Computed values

DFT-LDA predicts that the ordered Mg$_{0.5}$Zn$_{0.5}$O(110) surface [P4/mmm, #123] (d$_{slab}$ = 10.6 Å) has an ionization energy of 4.91 eV. GGA-PBEsol gives the hexagonal diamond Sn(10-10) surface [P6$_{3}$/mmc, #194] (slab thickness 8.0 Å, H-passivated) an ionization energy of 4.55 eV. r²SCAN gives the ordered Sr$_{0.2}$Ca$_{0.8}$S(11-20) surface [R-3m, #166] (d$_{slab}$ = 6.1 Å) an ionization energy of 4.12 eV. HSE06@PBE predicts that the ordered Si$_{0.5}$Sn$_{0.5}$(0001) surface [P-6m2, #187] (slab thickness 7.0 Å, H-passivated) has an ionization energy of 4.77 eV. GGA-PBEsol predicts that the Cu$_{2}$GeSe$_{3}$(010) surface [Cc, #9] (d$_{slab}$ = 17.6 Å) has an ionization energy of 4.85 eV. r2SCAN+D4 predicts that a sheet of Ga2TeSe [P-3m1] (2 layers) (remark: doubtful) has an ionization energy of 5.74 eV. GGA-PBEsol gives the Ge$_{2}$Sc$_{2}$Se$_{2}$Te$_{3}$(010) surface [Cm, #8] (d$_{slab}$ = 11.4 Å) an ionization energy of 4.74 eV. HSE predicts that the ZnGeN$_{2}$(11-20) surface [P3m1, #156] (d$_{slab}$ = 9.6 Å) has an ionization energy of 5.85 eV. DFT-LDA predicts that a freestanding sheet of ordered In$_{0.5}$Ga$_{0.5}$Se [R3m, #160] (layer count 2) (remark: doubtful) has an ionization energy of 5.60 eV. HSE06@PBE predicts that the (110) surface of beta-Y2Si2O7 [C2/m] (5.4 Å film) has an ionization energy of 7.42 eV. GGA-PBEsol predicts that the Si$_{3}$Ge$_{2}$Sn(100) surface [Imm2, #44] (slab thickness 8.1 Å, H-passivated) has an ionization energy of 4.47 eV. PBE+D3 predicts that the GaAlO$_{3}$(0001) surface [R-3, #148] (d$_{slab}$ = 4.5 Å) has an ionization energy of 5.96 eV. GGA-PBEsol gives a (010) film of HfSnO4 (about 10 Å thick ({110} on the underlying tetragonal axes)) an ionization energy of 7.00 eV. HSEsol gives the NaZnP(100) surface [P4/nmm, #129] (d$_{slab}$ = 6.0 Å) an ionization energy of 4.28 eV. PBE+SOC gives the GaAl$_{2}$PAs$_{2}$(010) surface [Imm2, #44] (d$_{slab}$ = 12.0 Å) an ionization energy of 5.25 eV. GGA-PBEsol predicts that the ordered Hf$_{0.5}$Ti$_{0.5}$S$_{2}$(010) surface [Pc, #7] (d$_{slab}$ = 17.9 Å) has an ionization energy of 5.92 eV. GGA-PBEsol predicts that the YAlO$_{3}$(11-20) surface [R-3c, #167] (d$_{slab}$ = 10.6 Å) has an ionization energy of 6.51 eV. vdW-DF-C09 predicts that a freestanding sheet of Janus PtSSe (1 ML) (remark: doubtful) has an ionization energy of 5.70 eV. rSCAN gives the In$_{2}$GaP$_{3}$(010) surface [Imm2, #44] (d$_{slab}$ = 12.1 Å) an ionization energy of 5.36 eV. MS2 gives a freestanding sheet of alpha-SnO [P4/nmm, #129] (layer count 3) an ionization energy of 4.42 eV. When SnO (P4/nmm) is measured, the ionisation energy is 4.65 eV (film, p-type, measured in air, photoelectron spectroscopy in air). GGA-PBEsol gives the hexagonal CdTe(10-10) surface (d$_{slab}$ = 15.9 Å) an ionization energy of 5.25 eV. Experiment gives CdTe (F-43m) an ionisation energy of 5.7 eV. GGA-PBEsol gives the (10-10) surface of wurtzite GaN [P63mc] (13.8 Å film) an ionization energy of 5.75 eV. Experimentally, GaN (P63mc) has an ionisation energy of 7.5 eV (p-type; sum of electron affinity and band gap). GGA-PBE gives the ordered Ge$_{0.5}$Si$_{0.5}$O$_{2}$(010) surface [Cmmm, #65] (d$_{slab}$ = 6.2 Å) an ionization energy of 7.96 eV. DFT-LDA gives a freestanding sheet of orthorhombic GeSe (layer count 4) an ionization energy of 4.80 eV. Measurements on GeSe (orthorhombic (GeS-type, Pnma)) find an ionisation energy of 5.47 eV (photoemission).